First-principles data

| Crystal | Space group | Case | experiment | Method | Remark | Result |
|---|---|---|---|---|---|---|
| BaCCsFO3 | P-6m2 | - | - | r²SCAN | - | CBM effective mass 0.54 m_e |
| CaFe2Ir2Si4Sr | C222 | - | - | GGA-PBEsol | - | incompressibility 121 GPa |
| ordered ZnS0.2Te0.8 | R3m | applied [11-20]–[0001] shear of +2.25% | - | r²SCAN | - | lowest zone-center optical phonon frequency (negative if imaginary) 31.27 cm⁻¹ |
| LaS2 | C2/m | - | LaS2 (phase not stated): formation enthalpy -148.3 kcal/mol (298 K) | DFT-LDA | - | ΔEf -1.98 eV atom⁻¹ |
| V6RhNi | Pm-3 | - | - | GGA-PBEsol | without LO-TO splitting | highest optical phonon frequency at Γ 330 cm⁻¹ |
| BY2 | R-3m | - | - | HSE | - | lowest zone-center optical phonon frequency (negative if imaginary) 129.5 cm⁻¹ |
| Al3GaO8Zn2 | R-3m | +1.2% (0001) biaxial strain | - | r2SCAN+D4 | - | calculated band gap 4.22 eV |
| B2S3 | Cmc2_1 | - | B2S3 (amorphous): density 1.55 g/cm³ (298 K) | r²SCAN | - | cell parameter a 9.583 Å; unit-cell edge length b 5.671 Å; c-axis lattice parameter 5.288 Å; mass density 2.723 g/cm^3; average nearest-neighbour interatomic distance 1.897 Å; min. B–1NN distance 1.868 Å |
| BV | Pnma | - | BV (Cmcm): volume 9.16 Å³/atom (295 K, diffraction) | r²SCAN | - | mean atomic volume 9.0 Å³ per atom |
| CdMg2Te6Zn3 | P3m1 | - | - | r²SCAN | - | mass density 6.145 g/cm^3; average nearest-neighbour interatomic distance 2.914 Å; cell parameter a 4.138 Å; c-axis lattice parameter 20.46 Å; mean Te-site bond distance (CN = 6) 2.936 Å |
| Au2HgSSe3Si | Cm | - | - | PET-OMAD-S (machine-learned potential) | - | mean atomic volume 23.5 Å³ per atom |
| Pb5SSeTe3 | R3m | - | - | PET-MAD-S 1.6 (machine-learned potential) | without LO-TO splitting | highest optical phonon frequency at Γ 206 cm⁻¹ |